DFT-r2SCAN run on InNi4Gd (F-43m) finished: maximum atomic magnetic moment μ_max = 7.05 μ_B, μ_0M_s = 0.91 T, abs((N_↑ − N_↓)/(N_↑ + N_↓)) at EF = 26 %, ferromagnetic stabilization energy relative to the lowest competing magnetic order = 4 meV per magnetic atom; vs measured: saturation moment per atom = 1.15 μB (powder, 2 K, SQUID magnetometry)
a learned potential, harmonic, on a structure that the potential relaxed and DFT didn't run on BaNaP (P63/mmc), element: Ba finished: frequency of the softest zone-centre optic mode with a machine-learning interatomic potential (negative when imaginary) = -34 1/cm, MLIP highest zone-center phonon frequency without the non-analytical correction = 266 1/cm, lowest phonon frequency at cell-doubling wavevectors from a machine-learning potential (negative if imaginary) = -43 1/cm, largest imaginary phonon frequency from a machine-learning potential (given as negative, 0 if none) = -43 1/cm, maximum phonon frequency (machine-learning potential) = 304 1/cm
rev-vdW-DF2 run on Cu3OCl4 (P2/c) finished: enthalpy of formation = -0.6 eV atom⁻¹
DFT-PBE run on Pb3O5Te (Cmc21) finished: crystal density = 6.39 g/cm³, cohesive energy per atom = 4.05 eV atom⁻¹; vs measured: Pb3O5Te (cubic): density = 6.65 g/cm³ (powder, calculated from X-ray cell)
DFT-PBE run on Ru2ZrS4 (Fd-3m) finished: crystal density = 5.28 g/cm³, cohesive energy per atom = 5.12 eV atom⁻¹
DFT-r2SCAN run on V2LiCl6 (Pnnm) finished: calculated electronic band gap = 0.0 eV
PBE+U run on NiAgF3 (Pm-3m) finished: crystal density = 5.65 g/cm³
r2SCAN+rVV10 run on NiSnO4H2 (Pc) finished: net spin moment = 0.0 μB per atom
PBE0 run on cubic perovskite barium metasilicate finished: calculated electronic band gap = 4.0 eV
DFT-HSE06 run on TlF-I (P4/nmm) finished: calculated minimum vertical gap between the valence and conduction bands = 3.72 eV
DFT-r2SCAN run on Ni2CoGe3 (P63/mmc) finished: enthalpy of formation = -0.2 eV atom⁻¹
r2SCAN+U run on MnBO3 (C2/c) finished: maximum spin polarization of the current over all directions = 0.0 %, largest altermagnetic band splitting = 0.00 eV, average AM spin splitting = 0.000 eV, E(lowest non-altermagnetic order) − E(lowest altermagnetic order) = -20.4 meV per magnetic atom
DFT-PBEsol run on LiCu5Si2 (P4/mmm) finished: atomic volume = 12 Å³/atom
r2SCAN+D4 run on PH2Cl2 (P1) finished: crystal density = 1.78 g/cm³, energy relative to competing phases = 63 meV atom⁻¹
DFT-PBE run on Bi4Au3Pr3 (I-43d), without spin polarization finished: enthalpy of formation = -0.8 eV atom⁻¹
DFT-r2SCAN run on cinnabar-type mercury(II) selenide finished: crystal density = 8.34 g/cm³, energy relative to competing phases = -169 meV atom⁻¹, cohesive energy per atom = 1.76 eV atom⁻¹; vs measured: HgSe (F-43m): cohesive energy = 1.73 eV per atom; HgSe (tiemannite, F-43m): density = 8.266 g/cm³